Crystal	Space group	Functional	Result	experimental value
Ge2NbN4	P63/mmc	DFT (r2SCAN)	formation energy -0.47 eV per atom	-
InAuGeTe4	I-4	DFT (r2SCAN)	formation energy -0.21 eV per atom	-
Al2MnNiAg4O8	P2/m	r²SCAN+U	bulk modulus 164 GPa	-
alpha-Mg3As2	-	r²SCAN+rVV10	bulk modulus 56 GPa	-
bismuth aluminum sulfide (BiAl2S4)	P4/nnc	r²SCAN+rVV10	bulk modulus 29 GPa	-
GeS2	P-4m2	r²SCAN+rVV10	volume 22.6 Å³ per atom	GeS2 (I-42d): volume 22.88 Å³/atom (diffraction)
ordered Ga0.5Al0.5F3	R-3	DFT (r2SCAN)	density 3.94 g/cm³; energy above competing phases 4 meV/atom; cohesive energy 4.84 eV/atom	-
Ca4Ir6O19	I23	DFT (r2SCAN)	formation energy -1.52 eV per atom	-